Calculated properties

Task: estimate the M11-L result for ScBr2I in P63/mmc.
Answer: calculated band gap 0.00 eV

Task: estimate the HSEsol result for NiAs-type magnesium telluride in P63/mmc.
Answer: calculated band gap 1.45 eV
Measurements on MgTe (F-43m) find a band gap of 3.5 eV (quoted in the Experimental column of Table 1).

Task: estimate the GAM result for trigonal MoNbTe4 in P-3m1 (+2% (0001) biaxial strain, out-of-plane dimension fixed).
Answer: calculated band gap 0.00 eV

Q: What does PBEsol+D3(BJ) give for CdIn2SnAs3P in Cc?
A: The calculated band gap is 0.00 eV.